compound; space group; system; theory; remark; result; observed
Al₂Ta₆O₁₁; P3̄m1; -; HSE06; -; calculated E_gap 1.87 eV; -
BaLa₂MnTeS₄; I4/mcm; -; r2SCAN; -; "shear modulus 25 GPa; Young modulus 64 GPa"; -
Mg₃TaO₂N₂; P4/mmm; -; r2SCAN, from the optical spectrum; -; Drude plasma energy ħω_p 4.78 eV; -
CuScO2; Pna21; -; r2SCAN; -; "ρ 4.57 g/cm^3; E_hull (compound itself excluded from the hull) 312 meV atom⁻¹; cohesive energy per atom 5.69 eV/atom"; -
Ni₄SiB; P6̄; -; r2SCAN; -; compression modulus 235 GPa; -
CoSnNb2O8; C2/m; -; r2SCAN+U, with HSE06's ε∞; -; "frequency of the highest optical mode at the Γ point (LO–TO splitting included) 843 cm⁻¹; birefringence Δn at zero frequency 7.60"; -
(112) Ca₃Bi₂O₈ surface; I4₁/a; -; r2SCAN; -; E_surf 0.93 J/m2; -
Th₂Hf₂P₂O₅; I4/mmm; -; HSE06; -; calculated E_gap 0.64 eV; -
ZrMoGeC; P6̄m2; -; linear response in r2SCAN; -; EPC constant λ calculated with r2SCAN 0.57; -
CaPb3S4; Pm-3m; -; r2SCAN; -; net magnetic moment μ 0.00 Bohr magnetons per atom; -
InIr₂S₄; Fd3̄m; -; r2SCAN+rVV10; -; net magnetic moment μ 0.00 Bohr magnetons per atom; -
Ce₂Dy₆Lu₄Pt₃Al₂Sn₇O₄₂; P3̄m1; -; r2SCAN; 4f moments left out; net magnetic moment μ 0.00 Bohr magnetons per atom; -
Ba₃Zn₇O₁₀; Pmmm; -; r2SCAN; without LO-TO splitting; maximum zone-center phonon frequency (no LO-TO splitting) 582 cm⁻¹; -
HgGa2SiSb4; I-42m; (103) surface; r2SCAN; -; E_surf 0.53 J/m2; -
BaSnP₂; I4̄2d; -; HSE06+D3; -; calculated E_gap 1.39 eV; -
Cu₂HgSnSe₂S₂; C2; -; r2SCAN; -; net magnetic moment μ 0.00 Bohr magnetons per atom; -
(101) Pt₂B surface; Pnnm; -; r2SCAN; -; E_surf 1.66 J/m2; -
KCaVO4; Cmcm; -; HSE06; -; net magnetic moment μ 0.00 Bohr magnetons per atom; -
Ag4Mn3O8; P41212; temperature: 300; Boltzmann equation in r2SCAN+U; without scattering by spins; "average κ_lat (r2SCAN+U, 300 K) 0.88 W/(m·K); minimum over directions of the lattice thermal conductivity κl at 300 K from Boltzmann transport using r2SCAN with a Hubbard U correction 0.84 W/(m·K); lattice thermal conductivity anisotropy κ_max/κ_min at 300 K (r2SCAN+U, BTE) 1.07"; -
(0001) LiGaAlSiSb surface; R3m; -; r2SCAN; may be polar; E_surf 0.85 J/m2; -
Ti₂VAl₅B₁₆; P6/mmm; -; r2SCAN; -; net magnetic moment μ 0.00 Bohr magnetons per atom; -
chromium diboride (CrB₂); P6₃/mmc; -; r2SCAN; the magnetic order is undecided; "largest local moment 0.27 μB; net magnetization 0.00 T; magnitude of the spin polarization at the Fermi level 0.00 %; magnetic energy difference ΔE = E_other − EFM (lowest-energy other order) -3 meV per magnetic atom"; CrB2 (hexagonal C32 (AlB2-type), P6/mmm): ordered moment = 0.5 μB (single crystal, for Cr, neutron scattering)
Li₂Mg₃Ge₂Te₆; R3̄m; -; r2SCAN+rVV10; -; V/N 25.4 Å³/atom; -
LiGaGe₂N₄; Pc; -; HSE06; -; formation energy from the elements -0.43 eV/atom; -